Pt8SiGe3 (space group P-6m2) was studied in PBE, where its V/N equals 15.9 A^3/atom.
Within CHGNet 0.3.0 (machine-learned potential), monoclinic ZrSi$_2$O$_6$ (space group C2, monoclinic) is found to have a V/N of 17.1 A^3/atom.
hexagonal Ni$_6$GeSi$_2$ (space group P-62m, hexagonal) was studied in MACE-MPA-0 (machine-learned potential), where its V/N equals 11.3 A^3/atom.
Within PET-OMat-S (machine-learned potential), W2TeO9 (space group Imma) (Imma order with 44% unlike pairs) is found to have a V/N of 15.4 A^3/atom.
monoclinic ordered W$_{0.75}$Mo$_{0.25}$O$_3$ (space group Cm, monoclinic) (at 10 gigapascals) was studied in CHGNet 0.3.0 (machine-learned potential), where its V/N equals 13.7 A^3/atom.
tetragonal lithium tetraiodoaluminate (space group P-4m2, tetragonal) was studied in PBE+D3 (remark: doubtful: it relaxed to a cell whose proportions differ from the given one's by over 8%), where its V/N equals 34.2 A^3/atom.
Within MS2, double perovskite barium nickel tungstate is found to have a V/N of 13.1 A^3/atom. When it is measured, the volume is 13.12 Å³/atom (diffraction).
orthorhombic ordered NaTa$_{0.5}$Nb$_{0.5}$O$_3$ (space group Amm2, orthorhombic) was studied in MACE-MPA-0 (machine-learned potential), where its V/N equals 12.9 A^3/atom.
orthorhombic Mn$_2$Fe$_3$Ni$_7$ intermetallic (space group Fmmm, orthorhombic) ((001) in-plane biaxial strain of -1%) was studied in MACE-MPA-0 (machine-learned potential), where its V/N equals 11.3 A^3/atom.
Within r²SCAN, ZnS (space group P3m1) (+2.4% uniaxial strain along [1-100]) is found to have a V/N of 19.8 A^3/atom. In experiments on unstrained ZnS (8-layer polytype, P63mc), the volume is 19.71 Å³/atom (diffraction).
Within LAK, LaBiAl2O6 (space group P4/mmm) is found to have a V/N of 11.0 A^3/atom.
orthorhombic manganese cobalt nitride Mn$_2$Co$_2$N (space group Cmmm, orthorhombic) was studied in PBEsol, where its V/N equals 9.9 A^3/atom.